Computed values

At the MN15 level, Cs3AuBr2 (space group Immm, no. 71) shows a theoretical VBM–CBM gap of 4.6 eV.
At the DD-PBE0+SOC level, Ga2Te5 (space group I4/m) (+1.2% shear strain between [001] and [110]) shows a theoretical direct band gap of 1.387 eV. Measurements on Ga2Te5 (I4/m) find a smallest direct gap of 1.36 eV (film, optical absorption corrected for scattering).
At the PBEsol level, LaCoP (space group I41md) shows a mean atomic volume of 18 Å3/atom.
According to SevenNet-0 (machine-learned potential), Ni3Ga2Ge (space group P-3m1, no. 164) has an enthalpy of formation of -0.3 eV atom⁻¹.
According to LDA, SeTe2 (space group P1, no. 1) (+1% biaxial strain in the (001) plane) has a strain energy of 2.041 meV atom⁻¹ and an average in-plane stress (tensile positive) of 1.089 GPa.
According to WC, Ba2CdF6 (space group P-3m1, no. 164) (remark: doubtful) has a hole effective mass mh* harmonically averaged over directions of 2.224 m0.
According to HISS+SOC, SnSi3CGe3 (space group Pmm2, no. 25) (remark: doubtful) has an effective mass of electrons of 0.32 m0.
According to SCAN, Ge2Si2C (space group R3m, no. 160) (+2.4% biaxial strain in the (0001) plane, other dimensions held) has a DOS within ~0.2 eV of EF of 0.096 states/eV per atom.
According to PBEsol, Ta4W5 (space group P-3m1, no. 164) has a mean atomic volume of 16 Å3/atom.
At the r²SCAN level, Ta3Cr2 (space group R-3m, no. 166) shows a theoretical VBM–CBM gap of 0.0 eV.
At the HSE06 level, LaCuGa2Al (space group Imm2, no. 44) (on the lattice of LaPtGa2Al) shows a DOS within ~0.2 eV of EF of 0.238 states/eV per atom.
According to r2SCAN+rVV10, LuAlSi2O7 (space group C2, no. 5) has a mean atomic volume of 11 Å3/atom.